Calculated properties

Compound & Space group & System & Functional & Remark & Result & lab value \\
\hline
Ga1 N5 Sc2 Y2 & Immm & - & DFT-r2SCAN & - & calculated min. direct gap 1.202 eV & - \\
TaNb2Si2 & P4/mbm & - & DFT-r2SCAN & - & lattice parameter a 6.708 Å; unit cell dimension c 3.504 Å; ρ 8.907 g/cm3; average nearest-neighbor distance ⟨d$_{NN}$⟩ 2.531 Å & - \\
As4 B5 N1 & Imm2 & - & DFT (LDA) & - & calculated min. direct gap 0.610 eV & - \\
K2TiRuO6 & Fm-3m & - & SevenNet-0 (machine-learned potential) & - & polycrystalline shear modulus in the Voigt-Reuss-Hill approximation 80.22 GPa; Young's modulus (Voigt–Reuss–Hill average) 207.8 GPa; elastic tensor component C$_{11}$ 275.2 GPa; elastic tensor component C$_{12}$ 116.1 GPa; elastic tensor component C$_{44}$ 80.67 GPa; VRH Poisson's ratio 0.295 & - \\
AgAlSe2 & P-4m2 & - & HISS & - & atomic volume 24.5 Å³ per atom & AgAlSe2 (I-42d): volume = 23.83 Å³/atom (diffraction) \\
Cu2 Mg1 Se2 Si1 Te2 & C2 & - & DFT-PBEsol & - & hole effective mass (harmonic mean over directions) 0.274 m₀ & - \\
Co1 Fe1 Sn1 V1 & F$\bar{4}$3m & - & DFT-PBEsol & - & bulk modulus B 205 GPa & - \\
Ca3 Ge1 O1 & Imma & biaxially strained by +1.5% in the (001) plane & MACE-MPA-0+D3(BJ) (machine-learned potential) & without LO-TO splitting & highest Γ-point phonon frequency 352 cm-1 & - \\